First-principles data

At the PBEsol level, the (10-10) surface plane of PdCo in R-3m (5.3 Å slab) shows an E_surf of 2.07 J m⁻².
According to LDA, LaIn2Ga4 in Cmm2 (remark: doubtful: it includes the strain energy of another functional's geometry) has a mixing energy relative to LaIn6 and LaGa6 in the P4/nbm structure of 33.30 meV/atom.
At the PET-OMat-S (machine-learned potential) level, titanium nickelide in P4/mmm shows a cell volume per atom of 13.6 Å3/atom. When TiNi (P21/m) is measured, the volume is 13.73 Å³/atom (diffraction).
According to WC, a neutral barium vacancy defect (Vac_{Ba}) in barium zirconium oxide in P4/mmm (30-atom supercell at +1.5% (001) epitaxial strain) (remark: doubtful: the moment doesn't fit the electron count, so bands are partly filled on this k-mesh) has a total magnetic moment per cell of 1.87 μ_B and a largest local magnetic moment (spin contribution) of 0.156 μ_B.